Computed values

rVV10 gives a sheet of Bi2Sb3GaTe9 (Cm) (1 layer) a computed smallest direct gap of 0.481 eV.
HSE06 gives a (001) slab of AlInTe3 (P2_1/c) (slab thickness = 11.1 Å) a computed smallest direct gap of 1.630 eV.
HSE06 predicts that a (100) slab of MgCs2I4 (I4/mmm) (slab thickness = 14.5 Å) has a computed smallest direct gap of 3.727 eV.
LDA gives the (11-20) surface of CdCN2 (R-3m) (12.3 Å film) a computed smallest direct gap of 2.160 eV.
HSE06 gives the (010) surface of Ga3NAsSb (Cm) (3.8 Å film) a computed smallest direct gap of 2.519 eV.
HISS+SOC gives the (11-20) surface of Sr3NBi (P63/mmc) (10.9 Å film) (remark: doubtful: the gap is so narrow that the bands may be crossed or inverted) a computed smallest direct gap of 0.100 eV. Experimentally, bulk Sr3NBi (Pm-3m) has a band gap of 0.89 eV (powder, diffuse reflectance).
PBEsol gives a (100) slab of AgLi2NaI4 (I-42m) (slab thickness = 6.6 Å) a computed smallest direct gap of 2.607 eV.
HSEsol gives a (11-20) slab of AlGa4P5 (R3m) (slab thickness = 7.7 Å) a computed smallest direct gap of 2.301 eV.
HSE06 predicts that the (110) surface of MgBeSe2 (I-42d) (8.0 Å film) has a computed smallest direct gap of 4.088 eV.
HSE06 predicts that a (110) slab of lithium metagallate (I-42d) (slab thickness = 9.5 Å) has a computed smallest direct gap of 4.391 eV. Experiment gives LiGaO2 (Pna21) an optical gap of 5.6 eV (at an unstated temperature, on a sample made by ion exchange).
GW (G0W0 from r2SCAN) predicts that a (010) slab of aluminum orthoniobate (P2_12_12) (slab thickness = 4.9 Å) has a computed smallest direct gap of 5.621 eV.
HISS predicts that a 2D sheet of Pt3Ti2S5Se5 (Cm) (2-layer) has a computed smallest direct gap of 1.119 eV.